[rSCAN] Au4CoSn2S7 [No. 5] (remark: not the ground state): total magnetic moment per atom = 0.21 μB per atom
[hybrid DFT (HSE06)] MgAlBr6 [No. 225] (remark: doubtful: it includes the strain energy of another functional's geometry): formation enthalpy = -0.94 eV/atom
[DFT (r2SCAN)] Ni2Au [No. 164]: isotropic aggregate VP = 4.391 km/s, polycrystalline transverse sound velocity = 2.051 km/s, Debye temperature ΘD from the average sound velocity = 290.5 K
[DFT (LDA)] BN [No. 187], +3% strain along the [1-100] axis, no transverse cell relaxation (remark: doubtful): conduction-band effective mass = 0.75 m0
[r2SCAN+D3(BJ)] ordered HfSe1.75Te0.25 [No. 156], -3% biaxial strain parallel to (0001): cell parameter a = 3.661 Å, c-axis length = 25.50 Å, crystallographic density Dx = 7.823 g/cm^3, mean NN distance = 2.661 Å, shortest Se–neighbor distance in the first coordination shell = 2.623 Å, longest Se bond length in the first coordination shell = 2.651 Å
[SCAN+rVV10] L10 NiFe [P4/mmm], +2.25% shear strain between [001] and [100]: total magnetic moment per atom = 1.74 μB per atom; vs experiment: unstrained NiFe (alloy, Fm-3m): saturation moment per atom 1.64 μB (magnetic induction)
[BLYP] ordered Mo3Sn0.5Si0.5 [No. 123]: DOS near EF (about ±0.2 eV) = 0.853 states/eV per atom
[DFT-PBEsol] Rb2LiNiF6 [No. 225], AFM, alternating (001) planes (remark: doubtful: the cells may differ in a second way, such as a distortion that only some of them made, so their differences needn't come from the stated change): largest local magnetic moment (spin contribution) = 0.764 μ_B, total energy relative to the FM-initialised calculation = -10.33 meV per Ni atom
[rev-vdW-DF2] TiPt2Al [No. 123], -1% biaxial strain parallel to (001): lowest zone-center optical phonon frequency (negative if imaginary) = 77.09 cm^-1
[hybrid DFT (HSE06)] MgMoN2 [P63/mmc], +1% uniaxial strain along [11-20], other dimensions held: conduction-band effective mass = 0.50 m0
[DFT (LDA)] Sn3ZnO4 [No. 38]: theoretical band gap = 0.68 eV
[r2SCAN+D3(BJ)] Sc3TeS2 [No. 164], -0.75% biaxial strain parallel to (0001): DOS near EF (about ±0.4 eV) = 0.556 states/eV per atom, strain energy per atom = 1.075 meV per atom, mean biaxial stress (tension positive) = -0.947 GPa